Simulation summary

When Heusler Co2MnGa (space group Fm-3m) is calculated with DFT-PBE, the magnetic moment per atom is 1.03 Bohr magnetons per atom. When it is measured, the saturation moment per atom is 0.975 μB (L2_1 full Heusler, single crystal, 50 K, vibrating sample magnetometry).
When Na2ReCl6 (space group #225) is calculated with DFT-r2SCAN, the magnetic moment per atom is 0.33 Bohr magnetons per atom.
When VW2NbS8 (space group #156) (biaxially strained by +0.75% in the (0001) plane) is calculated with vdW-DF2, the magnetic moment per atom is 0.07 Bohr magnetons per atom.
When InVTe3 (space group #156) (biaxially strained by -1% in the (0001) plane) is calculated with DFT (LDA), the magnetic moment per atom is 0.40 Bohr magnetons per atom.
We ran DFT-PBEsol on FePt4Co3 (space group P-4m2) (+1.5% biaxial strain in the (001) plane) and found that its magnetic moment per atom is 1.16 Bohr magnetons per atom.
We ran MS2 on manganese (Mn) (space group #229) and found that its magnetic moment per atom is 0.00 Bohr magnetons per atom.
When D022 VPt3 (space group #139) (uniaxially strained by -2% along [110]) is calculated with optB88-vdW, the magnetic moment per atom is 0.15 Bohr magnetons per atom. In the lab, unstrained VPt3 (I4/mmm) shows a saturation moment per atom of 0.025 μB (4.2 K, high-field magnetization to 150 kOe).
We ran PW91 on Ba2CuS3 (space group P-6) (on the lattice of Ba2CuSe3) and found that its magnetic moment per atom is 0.16 Bohr magnetons per atom.